DFT results

1. platinum nickel germanide PtNiGe2 in Pmn21, #31, (100) slab, 3.6 Å film: WC work function Φ 4.91 eV
2. Li-Au-Sn compound LiAuSn in P63/mmc, #194: DFT (PBE) lattice parameter a 4.743 angstrom, cell length c 6.144 angstrom, volumetric mass density 8.950 g/cm3, ⟨dNN⟩ 2.850 angstrom, shortest nearest-neighbor distance 2.738 angstrom; vs observed: a = 4.671, c = 6.037 Å (X-ray diffraction)
3. Ga4P3As in Amm2, #38: GFN1-xTB (tight binding) mean atomic volume 22.8 A^3/atom
4. β-TaNO in P21/c, #14: SevenNet-l3i5 (machine-learned potential) mean atomic volume 10.9 A^3/atom; vs observed: volume 10.66 Å³/atom (diffraction)
5. hafnium titanium nitride Hf2Ti5N7 in P-1, #2, Sn_Ti center (site 3 of 3), 1 in 10: DFT (PBE) density of electronic states g(E) within roughly 0.4 eV on either side of the Fermi level 0.377 states/eV per atom
6. Sn4TeS3Se4 in P3m1, #156, atomically thin sheet, 1 layer: r2SCAN+D3(BJ) electron affinity (EA) 5.24 eV
7. Sr2Pt5Cd5 in Amm2, neutral Sr vacancy, 36-atom cell: DFT (PBEsol) mean radial shift ⟨Δr⟩ of the defect's first neighbours (negative if inward) -0.079 angstrom, displacement d_max of the most displaced host atom 0.731 angstrom
8. L12 CoNi3 in Pm-3m, #221, neutral H_i center, 32-atom cell: r2SCAN meta-GGA density of electronic states g(E) within roughly 0.4 eV on either side of the Fermi level 1.227 states/eV per atom, spin polarization near the Fermi level -79.10 %, cell spin magnetic moment 32.4 μ_B, largest local magnetic moment (spin contribution) 1.998 μ_B
9. Hf2GeN2O3 in Cmc21, #36: DFT (PBEsol) formation energy from the elements -2.06 eV/atom
10. W3MoS5Se3 in P3m1, #156, neutral Se_W center (site 2 of 3), 36-atom cell, from the pure elements: PBE+D3(BJ) (remark: doubtful) energy of formation 5.39 eV
11. CaF2-type nickel disilicide: r2SCAN meta-GGA density of electronic states g(E) within roughly 0.2 eV on either side of the Fermi level 0.271 states/eV per atom, mean Fermi velocity ⟨vF⟩ 6.652 10⁵ m/s
12. tungsten molybdenum nitride WMoN2 in P3m1, #156: PET-OMat-S (machine-learned potential) formation energy from the elements -0.22 eV/atom
13. Cd-Al compound CdAl2 in Immm, #71: RPBE (remark: doubtful: it relaxed to a cell whose proportions differ from the given one's by over 8%) mean atomic volume 19.7 A^3/atom
14. Cd2Zn3S4Se in Cm, #8, neutral V_S center (next to 1 Cd and 3 Zn), 30-atom cell, from the pure elements: vdW-DF (remark: doubtful: it includes the strain energy of another functional's geometry) energy of formation 3.17 eV
15. ScPdZnAl in F-43m: PW91 density of electronic states g(E) within roughly 0.2 eV on either side of the Fermi level 0.433 states/eV per atom, mean Fermi velocity ⟨vF⟩ 5.366 10⁵ m/s
16. indium gallium aluminum antimonide In2Ga3AlSb6 in Pm, #6: PBE0 (remark: doubtful: it includes the strain energy of another functional's geometry) ΔH_mix relative to In5AlSb6 (Pm) and Ga5AlSb6 (Pm) 12.74 meV/atom
17. chromium monoantimonide, (10-10)-oriented film, about 10 Å thick: DFT (PBE) calculated band gap Eg 0.00 eV
18. Zn3STe2 in P3m1, neutral Te vacancy (site 2 of 4), 36-atom cell: GLLB-SC calculated largest eigenvalue gap in the neighborhood of the Fermi level 0.761 eV, calculated energy separation between the highest filled and lowest empty states 0.761 eV
19. sodium cobalt fluoride NaCoF4 in Cmmm, #65, (010) slab, 10.7 Å film: PBEsol+U γ_surf 0.24 J/m²
20. PdTeS in Pca21: DFT (PBEsol) mean atomic volume 21.4 A^3/atom
21. In2Al2BAs5 in Cm: DFT (PBEsol) lattice parameter a 20.84 angstrom, unit-cell parameter b 3.964 angstrom, cell length c 5.694 angstrom, volumetric mass density 4.909 g/cm3, ⟨dNN⟩ 2.345 angstrom, lattice parameter β (conventional cell) 105.8 deg
22. ruthenium cobalt silicide RuCo3Si4 in R3, #146: DFT (PBEsol) (remark: doubtful) density of electronic states g(E) within roughly 0.4 eV on either side of the Fermi level 0.514 states/eV per atom, spin polarization near the Fermi level -23.18 %
23. tin germanide SnGe in P-3m1, #164: DFT (PBEsol) calculated band gap Eg 0.00 eV
24. In3GaSeS3, sheet: DFT (PBEsol) ⟨dNN⟩ 2.464 angstrom, height difference Δz between the highest and lowest atoms 5.230 angstrom, lattice parameter a 7.606 angstrom, unit-cell parameter b 13.20 angstrom, average bond length from Se to its 3 closest atoms 2.575 angstrom, average bond length from S to its 3 closest atoms 2.480 angstrom
25. zinc-blende BP in F-43m, (110) surface, 16.1 Å film: DFT (PBE) γ_surf 1.96 J/m²
26. Ge3SiO8 in P2: DFT (PBEsol) calculated largest eigenvalue gap in the neighborhood of the Fermi level 2.563 eV, calculated energy separation between the highest filled and lowest empty states 2.563 eV
27. rutile HfO2 in P42/mnm, (001) surface, 4.8 Å film: HSE06@PBE calculated band gap Eg 4.11 eV; vs observed: bulk HfO2 (P21/c): band gap 5.9 eV
28. NbW3S5Se3 in Cm, #8, atomically thin sheet, 1 layer: r2SCAN meta-GGA density of electronic states g(E) within roughly 0.2 eV on either side of the Fermi level 0.421 states/eV per atom
29. Si3N4, (0001) film, about 7 Å thick, with P for the outermost N: HSE06@PBE valence band maximum below the vacuum level 6.72 eV
30. marcasite ferrous disulfide in Pnnm, #58, Cl_S center, 1 in 16: DFT-LDA (remark: doubtful: the moment doesn't fit the electron count, so bands are partly filled on this k-mesh) cell spin magnetic moment 0.782 μ_B, largest local magnetic moment (spin contribution) 0.164 μ_B
31. hafnium tin sulfide HfSnS4 in Imma, #74, (110) slab, 10.2 Å film: HSE06@PBE electron affinity (EA) 4.86 eV
32. WZ aluminium arsenide: HSE06@PBE calculated band gap Eg 2.40 eV; vs observed: AlAs (F-43m): band gap 2.16 eV (298 K)